At the r2SCAN+D3(BJ)-ATM level, Ti8C5 (R-3m) shows a density of states within about 0.4 eV of the Fermi level of 0.469 states/eV per atom.

At the revPBE level, orthorhombic Co2 Pt1 Ru1 Si8 (Pmm2, no. 25) shows a density of states within about 0.4 eV of the Fermi level of 0.398 states/eV per atom.

At the PBE level, rhombohedral Al6 As6 Bi1 Ga1 (R3m, no. 160) shows a density of states within about 0.4 eV of the Fermi level of 0.052 states/eV per atom.

According to PBE, tetragonal Fe2 O6 Sr3 Zn1 (P4/mmm, no. 123) has a density of states within about 0.4 eV of the Fermi level of 0.349 states/eV per atom, a spin polarisation near the Fermi level of -66.23 % and a largest spin moment on one atom of 2.991 μB.

At the PBE+SOC level, orthorhombic Si8 Ti3 V1 (Pmm2, no. 25) shows a density of states within about 0.4 eV of the Fermi level of 0.377 states/eV per atom.

According to PBE, hexagonal B4 Ir6 La1 Lu1 (P6/mmm, no. 191) (-1.5% strain applied along the [0001] axis) has a density of states within about 0.4 eV of the Fermi level of 0.375 states/eV per atom and a uniaxial stress, positive in tension of -2.917 GPa.

At the PBE level, monoclinic Se5 Ta1 V1 (C2/m, no. 12) shows a density of states within about 0.4 eV of the Fermi level of 0.663 states/eV per atom, a spin polarisation near the Fermi level of 23.12 % and a largest spin moment on one atom of 0.891 μB.

At the LDA level, trigonal ordered Hf1.5Zr1.5Al3C5 (P3m1, no. 156) ((11-20) in-plane biaxial strain of +4.5%) shows a density of states within about 0.4 eV of the Fermi level of 0.101 states/eV per atom.

At the PBEsol level, CdBi2O6 (P42/mnm) (on the lattice of ZnBi2O6) (remark: doubtful) shows a density of states within about 0.4 eV of the Fermi level of 0.125 states/eV per atom.

At the PBEsol level, trigonal Al2 C4 Nb3 Ti3 (P-3m1, no. 164) ((0001) in-plane biaxial strain of -1%) shows a density of states within about 0.4 eV of the Fermi level of 0.301 states/eV per atom, an energy relative to the unstrained cell of 3.561 meV/atom and a mean in-plane stress, positive in tension of -4.292 GPa.

According to LDA, tetragonal boron antimonide (I4/mmm, no. 139) (remark: doubtful) has a density of states within about 0.4 eV of the Fermi level of 0.402 states/eV per atom.

According to PBEsol, orthorhombic ordered NaCrP0.25As0.75 (Pmm2, no. 25) (+0.8% strain applied along the [001] axis) has a density of states within about 0.4 eV of the Fermi level of 0.530 states/eV per atom, a spin polarisation near the Fermi level of -11.22 %, a largest spin moment on one atom of 2.050 μB, an energy relative to the unstrained cell of 0.257 meV/atom and a uniaxial stress, positive in tension of 0.422 GPa.

At the LDA level, trigonal C5 Ge3 Si4 Sn4 (P3m1, no. 156) shows a density of states within about 0.4 eV of the Fermi level of 0.155 states/eV per atom.

According to PBE+D3(BJ), monoclinic Se1 Te1 W1 (Pm, no. 6) ((001) in-plane biaxial strain of +1%) has a density of states within about 0.4 eV of the Fermi level of 0.309 states/eV per atom, an energy relative to the unstrained cell of 2.656 meV/atom and a mean in-plane stress, positive in tension of 1.655 GPa.

According to PW91, rhombohedral Rh3 Te8 (R-3, no. 148) (-2.25% [1-100] uniaxial strain, lateral dimensions fixed) has a density of states within about 0.4 eV of the Fermi level of 0.359 states/eV per atom, an energy relative to the unstrained cell of 4.984 meV/atom and a uniaxial stress, positive in tension of -2.902 GPa.

At the PBE level, cubic niobium diarsenide (Pa-3, no. 205) shows a density of states within about 0.4 eV of the Fermi level of 1.207 states/eV per atom and an energy relative to the C2/m structure of 699.9 meV/atom.

At the r2SCAN level, Pu2C3-type lanthanum sesquicarbide (+1.6% biaxial strain in (001), no Poisson relaxation) shows a density of states within about 0.4 eV of the Fermi level of 0.619 states/eV per atom.

At the r2SCAN level, L10 MnNi (P4/mmm, no. 123) (P = 3 GPa) (remark: doubtful: the run may have ended in a false, metastable or unconverged electronic or spin state) shows a density of states within about 0.4 eV of the Fermi level of 0.571 states/eV per atom and a largest spin moment on one atom of 3.679 μB.

At the PBE level, monoclinic Hf1 N4 Nb3 (C2/c, no. 15) shows a density of states within about 0.4 eV of the Fermi level of 0.310 states/eV per atom and an energy relative to the Imm2 order of -6.455 meV/atom.

At the AM05 level, W2MoN3 (P3m1) (+2% biaxial strain in the (0001) plane) shows a density of states within about 0.4 eV of the Fermi level of 0.692 states/eV per atom and a mean in-plane stress, positive in tension of 7.633 GPa.

Measurements on unstrained CuMnSb (F-43m) find an ordered moment of 3.4 μB (for Mn, 10 K, time-of-flight neutron powder diffraction refinement). According to PBE, CuMnSb (I-4m2) (-2% uniaxial strain along [001]) has a density of states within about 0.4 eV of the Fermi level of 0.392 states/eV per atom and a largest spin moment on one atom of 3.721 μB.

According to PBE, triclinic C1 Ge5 Si10 (P1, no. 1) has a density of states within about 0.4 eV of the Fermi level of 0.060 states/eV per atom.

According to MS2, tetragonal Co2 Fe2 Mn1 Ni7 (P-4m2, no. 115) has a density of states within about 0.4 eV of the Fermi level of 0.519 states/eV per atom, a spin polarisation near the Fermi level of -18.39 % and a largest spin moment on one atom of 3.259 μB.

At the rev-vdW-DF2 level, trigonal Mo3 Se3 Te5 Ti1 (P3m1, no. 156) ((0001) in-plane biaxial strain of +3%) shows a density of states within about 0.4 eV of the Fermi level of 0.267 states/eV per atom and a mean in-plane stress, positive in tension of 4.180 GPa.